DFT results

PBE+D3(BJ) predicts that a sheet of ZrTe2 (P-3m1) (1 layer) has an energy of cleavage of 0.6 J/m2.
When Co2B (I4/mcm) is measured, the volume is 8.85 Å³/atom (diffraction). MACE-MPA-0 (machine-learned potential) gives Co2B (I4/mcm) a cell volume per atom of 9 Å³/atom.
PET-OMAD-S+D3(BJ) (machine-learned potential) predicts that a (010)-oriented surface of Al3PAsSb (Cm) (4.1 Å film) has a γ_surf of 0.9 J/m2.
GGA-PBE predicts that a (100)-oriented surface of ordered Sc0.75Ga0.25N (I4/mmm) (6.7 Å film) has an EA of 2.8 eV.
revPBE gives a (111)-oriented slab of LiAl3 (about 12 Å thick) a vacuum work function of 3.9 eV.
GGA-PBE gives Zr substituting for Hf (next to 6 N) in Hf3CN2 (P-3m1) (under +0.8% of biaxial strain in the (0001) plane ({111} on the underlying cubic axes), 16.7% Zr) a lattice parameter a of 3.274 Å, a length of lattice vector c of 7.902 Å, an average distance from the impurity site to the 6 nearest atoms of 2.307 Å and a change in cell volume per atom of 0.251 %.
GGA-PBEsol predicts that a neutral Co antisite on the Al site (CoAl) (8-fold site) in Ru2CoNiAl4 (R-3m) (32-atom cell) has a density of states within about 0.4 eV of the Fermi energy of 0.418 states/eV per atom, a spin polarization ratio near the Fermi energy of -17.91 %, a total magnetization of the cell of 2.759 Bohr magnetons and a maximum atom-resolved spin moment of 1.696 Bohr magnetons.
GGA-PBEsol gives ordered Zr0.5Ti0.5Si (P21/m) a ΔEf of -0.9 eV per atom.
GGA-PBEsol predicts that a (11-20)-oriented surface of alpha-BeO (8.1 Å film) has an ionization potential (IP) of 7.4 eV.
GGA-PBEsol predicts that a neutral Hf antisite on the Zr site (HfZr) in ordered Hf0.5Zr0.5N (P4/nmm) (32-atom cell) has a density of states within about 0.4 eV of the Fermi energy of 0.302 states/eV per atom.
PET-OMat-S+D3(BJ) (machine-learned potential) predicts that an I substitutional on S (IS) (next to 3 In) in InGa3Se2S2 (P3m1) (1 in 8) has a ΔE_sub of 0.9 eV.
LDA predicts that NiCu (P-6m2) has a magnetic moment of 0.0 Bohr magnetons per atom.
GGA-PBE gives Li5Zn (P-62m) an intraband plasma energy for polarisation parallel to the c axis of 6.388 eV, a ρ0λ averaged over transport directions of 11.13 10⁻¹⁶ Ω m², an ab-plane ρ × λ of 12.15 10⁻¹⁶ Ω m², a product of resistivity and electron mean free path along the c direction of 9.528 10⁻¹⁶ Ω m², a Hill-averaged Poisson ratio of 0.309 and a vL (polycrystal) of 4.451 km s⁻¹.
In the lab, GaP0.5As0.5 (alloy, F-43m) shows a smallest direct gap of 2.04 eV (polycrystal, 1e+17 carriers per cm³, 300 K, electroreflectance). PBE+D3(BJ) gives a (110)-oriented surface of chalcopyrite GaP0.5As0.5 (17.7 Å film) a theoretical Eg^dir of 1.274 eV.
GGA-PBEsol gives the (110) surface of TiAuAg2 (P4/mmm) (7.1 Å film) a γ_surf of 1.2 J/m2.
PBE+D3(BJ) gives a neutral Li interstitial (Li(i)) in Hf4ZrTi3S16 (P-3m1) (24-atom cell) a theoretical maximum bandgap in the neighbourhood of the Fermi energy of 0.348 eV and a theoretical HOMO-LUMO energy gap ΔEHL of 0.000 eV.
When AlN (F-43m) is measured, a = 4.38 Å (zincblende, metastable polytype). When AlN (wurtzite, P63mc) is measured, the density is 3.25 g/cm³ (300 K). GGA-PBEsol predicts that AlN (F-43m) has a lattice parameter a of 4.388 Å, a mass per unit volume of 3.223 g/cm³, an average nearest-neighbor distance ⟨dNN⟩ of 1.900 Å and an average distance d_avg from Al to the 4 nearest atoms of 1.900 Å.
PET-OMat-S (machine-learned potential) predicts that a (100)-oriented surface of PtNiSi2 (Pmn21) (6.9 Å film) has a γ_surf of 1.5 J/m2.
GGA-PBEsol gives SnGeSi10 (Cm) a ΔEf of 0.1 eV per atom.
SevenNet-l3i5 (machine-learned potential) gives Fe3Ir4In (Pmmm) (remark: doubtful: it relaxed to a cell whose proportions differ from the given one's by over 8%) a cell volume per atom of 14 Å³/atom.
LDA predicts that the (0001) surface of Li3Al2 (R-3m) (4.7 Å film) has a density of states within about 0.2 eV of the Fermi energy of 0.561 states/eV per atom.
PBE+D3(BJ) gives a 2D sheet of ordered InSe0.5S0.5 (R3m) (4 layers) an average nearest-neighbor distance ⟨dNN⟩ of 2.598 Å, a vertical height h between the lowest and highest atoms of 29.82 Å and an average interlayer spacing of 8.182 Å.
GGA-PBEsol gives a Li substitutional on Mg (LiMg) in MgMnN2 (I-42d) (25% Li) (remark: doubtful) a lattice parameter a of 4.519 Å, a length of lattice vector c of 8.516 Å, an average distance from the impurity site to the 4 nearest atoms of 2.105 Å and a change in cell volume per atom of -1.227 %.
When bulk ZrO2 (monoclinic, P21/c) is measured, the band gap is 5.83 eV (direct). HSE06@PBE predicts that the (010) surface of monoclinic ZrO2 (P21/c) (10.4 Å film) has a theoretical band gap Eg of 3.5 eV.